Computed values

With DFT-PBEsol, we obtain for ScZrTiAl (P4/nmm, No. 129) a density of states N(E) averaged over approximately E_F ± 0.4 eV of 1.008 states/eV per atom.
With DFT (LDA), we obtain for the point defect Sr_La (site 2 of 2) in La2W2O9 (P-1, No. 2) (1-in-4 replacement) a theoretical widest band gap in the vicinity of the Fermi level of 2.620 eV and a theoretical occupied-unoccupied gap of 0.474 eV.
Calculations on the point defect Ag_Sr in SrSc2Te4 (P21/m, No. 11) (1-in-4 replacement) with DFT-PBEsol yield a substitutional energy of 3.9 eV.
With HISS, we obtain for Mg3Ti5BiO15 (P1, No. 1) (dopants far apart) a theoretical widest band gap in the vicinity of the Fermi level of 2.470 eV and a theoretical occupied-unoccupied gap of 2.470 eV.
With MACE-MPA-0 (machine-learned potential), we obtain for molybdenum phosphide (Pnma, No. 62) an average volume per atom of 14 Å³/atom. In experiments on MoP (P-6m2), the volume is 14.35 Å³/atom (diffraction).
Calculations on the point defect H_O (6-fold site) in Ca6SnO8 (Fm-3m, No. 225) (1-in-16 replacement) with DFT-r2SCAN yield a theoretical widest band gap in the vicinity of the Fermi level of 3.801 eV and a theoretical occupied-unoccupied gap of 0.000 eV.
Calculations on Hf3ZrC2N2 (R3m) with DFT-r2SCAN yield a unit cell dimension a of 3.252 angstrom and a cell parameter along the c axis of 31.94 angstrom.
Calculations on MgRhCoSi(110) surface (F-43m, No. 216) (8.2 Å slab) with DFT-PBEsol yield a specific surface energy of 1.6 J m-2.
Calculations on the point defect V_Te (q = 0) in Ir2AuTe4 (Fd-3m, No. 227) (relative to the pure elements, supercell of 56 atoms) with DFT-r2SCAN yield a formation energy of 2.8 eV.
Calculations on Zr2VFe3(10-10) surface (P63/mmc, No. 194) (4.3 Å slab) with DFT-PBEsol (remark: doubtful) yield a density of states N(E) averaged over approximately E_F ± 0.2 eV of 1.588 states/eV per atom, a spin polarisation near the Fermi level of -16.26 % and a max. atomic spin moment m_s of 2.066 Bohr magnetons.
With PBEsol+DMFT, we obtain for Co2Pt2NiAl (P4mm, No. 99) a theoretical band gap of 0.0 eV.
Calculations on Rh3Cu4(110) surface (I4/mmm, No. 139) (3.8 Å slab) with DFT-r2SCAN yield a mean NN distance of 2.467 angstrom, a z_max − z_min of the slab's atomic positions of 1.910 angstrom and a minimum atomic pair distance r_min of 2.426 angstrom.